| Formula | Space group | System | experiment | Method | Remark | Result |
|---|---|---|---|---|---|---|
| KSbS2 | C2/c, monoclinic | uniaxial strain ∥ [010]: -1.5% | KSbS2 (C2/c): a = 8.75, b = 8.98, c = 6.84 Å (on the paper's own axes); unstrained KSbS2 (C2/c): density = 3.19 g/cm³ (direct density measurement) | r2SCAN meta-GGA | - | unit-cell edge length a 8.922 Å; unit-cell parameter b 9.063 Å; lattice parameter c 6.913 Å; mass density 3.155 g/cm^3; average nearest-neighbour interatomic distance 2.633 Å; shortest S–neighbor distance in the first coordination shell 2.439 Å |
| Hf2Se3Te | P3m1, trigonal | uniaxial strain ∥ [1-100]: -2.25% | - | r2SCAN+D3(BJ) | - | unit-cell edge length a 3.741 Å; lattice parameter c 12.79 Å; mass density 7.623 g/cm^3; average nearest-neighbour interatomic distance 2.684 Å; shortest Te–neighbor distance in the first coordination shell 2.853 Å; longest Te bond length in the first coordination shell 2.876 Å |
| CaGeO3 perovskite | Pnma | -0.5% uniaxial strain along [001] | CaGeO3 (Pnma): a = 5.27, b = 7.447, c = 5.261 Å (single crystal, 295 K, single-crystal X-ray diffraction, on the paper's own axes); unstrained CaGeO3 (perovskite, Pnma): density = 5.17 g/cm³ | r2SCAN meta-GGA | - | unit-cell edge length a 5.291 Å; unit-cell parameter b 7.462 Å; lattice parameter c 5.235 Å; mass density 5.165 g/cm^3; average nearest-neighbour interatomic distance 1.983 Å; shortest O–neighbor distance in the first coordination shell 1.898 Å |
| NbSi2 | P2_1/m, monoclinic | - | NbSi2 (P6222): density = 5.7 g/cm³ (X-ray) | r2SCAN meta-GGA | - | unit-cell edge length a 3.545 Å; unit-cell parameter b 3.568 Å; lattice parameter c 7.328 Å; mass density 5.505 g/cm^3; average nearest-neighbour interatomic distance 2.516 Å; average distance from Nb to its 10 nearest neighbors 2.711 Å |
| W2NiAl3 | R-3m, rhombohedral | - | - | r2SCAN meta-GGA | - | unit-cell edge length a 4.990 Å; lattice parameter c 11.36 Å; mass density 10.32 g/cm^3; average nearest-neighbour interatomic distance 2.503 Å; shortest Ni–neighbor distance in the first coordination shell 2.378 Å; longest Ni bond length in the first coordination shell 2.378 Å |
| Mg2CdO3 | P-3m1, trigonal | - | - | r2SCAN meta-GGA | - | unit-cell edge length a 3.078 Å; lattice parameter c 7.711 Å; mass density 5.486 g/cm^3; average nearest-neighbour interatomic distance 2.156 Å; shortest Mg–neighbor distance in the first coordination shell 2.114 Å; longest Mg bond length in the first coordination shell 2.143 Å |
| Ba2CaRuO6 | I4/m | - | - | DFT (PBEsol) | not the ground state | unit-cell edge length a 5.845 Å; lattice parameter c 8.310 Å; mass density 5.986 g/cm^3; average nearest-neighbour interatomic distance 2.121 Å |
| ZnHgTe2 | P3m1 | +3% biaxial strain in the (11-20) plane | - | r2SCAN meta-GGA | - | unit-cell edge length a 4.543 Å; lattice parameter c 15.24 Å; mass density 6.534 g/cm^3; average nearest-neighbour interatomic distance 2.756 Å; shortest Hg–neighbor distance in the first coordination shell 2.839 Å; longest Hg bond length in the first coordination shell 2.874 Å |
| In2Al4P3As3 | P3m1, trigonal | (0001) in-plane biaxial strain of +2% | - | HSE06 hybrid DFT | - | unit-cell edge length a 4.122 Å; lattice parameter c 19.65 Å; mass density 3.763 g/cm^3; average nearest-neighbour interatomic distance 2.445 Å; shortest Al–neighbor distance in the first coordination shell 2.360 Å; longest Al bond length in the first coordination shell 2.503 Å |
| CdInGaSe2Te2 | C2, monoclinic | under 2 GPa pressure | - | r2SCAN meta-GGA | - | unit-cell edge length a 8.419 Å; unit-cell parameter b 11.27 Å; lattice parameter c 6.041 Å; mass density 5.665 g/cm^3; average nearest-neighbour interatomic distance 2.530 Å; shortest In–neighbor distance in the first coordination shell 2.599 Å |
| LaYO2 | R-3m | - | - | DFT (PBEsol) | - | unit-cell edge length a 3.819 Å; lattice parameter c 19.32 Å; mass density 5.304 g/cm^3; average nearest-neighbour interatomic distance 2.227 Å |
| Ti2CuGe | P4/mmm, tetragonal | (001) in-plane biaxial strain of -1% | - | r2SCAN meta-GGA | - | unit-cell edge length a 3.900 Å; lattice parameter c 3.835 Å; mass density 6.602 g/cm^3; average nearest-neighbour interatomic distance 2.735 Å; shortest Ti–neighbor distance in the first coordination shell 2.735 Å; longest Ti bond length in the first coordination shell 2.758 Å |
| HfPt2 | I4/mmm, tetragonal | - | - | r2SCAN meta-GGA | - | unit-cell edge length a 3.439 Å; lattice parameter c 8.709 Å; mass density 18.34 g/cm^3; average nearest-neighbour interatomic distance 2.789 Å |
| ZrTaRu2 | P4/mmm, tetragonal | - | - | r2SCAN meta-GGA | - | unit-cell edge length a 3.153 Å; lattice parameter c 6.645 Å; mass density 11.92 g/cm^3; average nearest-neighbour interatomic distance 2.750 Å |
| BaIr2Cu | Cm, monoclinic | - | - | r2SCAN meta-GGA | - | unit-cell edge length a 7.554 Å; unit-cell parameter b 4.359 Å; lattice parameter c 6.070 Å; mass density 10.68 g/cm^3; average nearest-neighbour interatomic distance 2.653 Å; average distance from Ir to its 6 nearest neighbors 2.546 Å |
| In3Al4P4As3 | R3m | - | - | r2SCAN meta-GGA | - | unit-cell edge length a 4.053 Å; lattice parameter c 70.03 Å; mass density 4.007 g/cm^3; average nearest-neighbour interatomic distance 2.457 Å |
| chalcopyrite CuAlSe2 | I-42d | +2.25% uniaxial strain along [110] | unstrained CuAlSe2 (chalcopyrite, I-42d): a = 5.617, c = 10.92 Å (298 K), density = 4.7 g/cm³ | HSE06 hybrid DFT | - | unit-cell edge length a 5.702 Å; lattice parameter c 10.89 Å; mass density 4.660 g/cm^3; average nearest-neighbour interatomic distance 2.414 Å; shortest Se–neighbor distance in the first coordination shell 2.402 Å; longest Se bond length in the first coordination shell 2.468 Å |
| In2Ga2S3Se | P3m1 | at 3 GPa | - | r2SCAN+D3(BJ) | - | unit-cell edge length a 3.693 Å; lattice parameter c 15.49 Å; mass density 4.939 g/cm^3; average nearest-neighbour interatomic distance 2.435 Å |
| YAl2Ge2 | P-3m1, trigonal | - | a = 4.205, c = 6.699 Å (diffraction) | r2SCAN meta-GGA | - | unit-cell edge length a 4.235 Å; lattice parameter c 6.660 Å; mass density 4.626 g/cm^3; average nearest-neighbour interatomic distance 2.622 Å |
| ZrIrCu | Cmcm | at 5 GPa | - | r2SCAN meta-GGA | - | unit-cell edge length a 4.156 Å; unit-cell parameter b 9.100 Å; lattice parameter c 5.061 Å; mass density 12.04 g/cm^3; average nearest-neighbour interatomic distance 2.608 Å; shortest Zr–neighbor distance in the first coordination shell 2.701 Å |
| Cu4ZrS4 | I-42m, tetragonal | - | - | r2SCAN meta-GGA | - | unit-cell edge length a 5.545 Å; lattice parameter c 10.74 Å; mass density 4.762 g/cm^3; average nearest-neighbour interatomic distance 2.323 Å; shortest Zr–neighbor distance in the first coordination shell 2.404 Å; longest Zr bond length in the first coordination shell 2.404 Å |
| ScAgSSe | Cm, monoclinic | (010) in-plane biaxial strain of -3% | - | r2SCAN meta-GGA | - | unit-cell edge length a 6.484 Å; unit-cell parameter b 3.890 Å; lattice parameter c 6.397 Å; mass density 5.457 g/cm^3; average nearest-neighbour interatomic distance 2.601 Å; shortest Ag–neighbor distance in the first coordination shell 2.628 Å |
| W3MoC4 | Cmm2, orthorhombic | - | - | r2SCAN meta-GGA | - | unit-cell edge length a 5.663 Å; unit-cell parameter b 5.821 Å; lattice parameter c 5.046 Å; mass density 13.89 g/cm^3; average nearest-neighbour interatomic distance 2.195 Å |
| Co4Ni4AsP3 | I4mm, tetragonal | under 2.5 GPa pressure | - | r2SCAN meta-GGA | - | unit-cell edge length a 4.897 Å; lattice parameter c 11.14 Å; mass density 7.936 g/cm^3; average nearest-neighbour interatomic distance 2.167 Å; shortest As–neighbor distance in the first coordination shell 2.205 Å; longest As bond length in the first coordination shell 2.528 Å |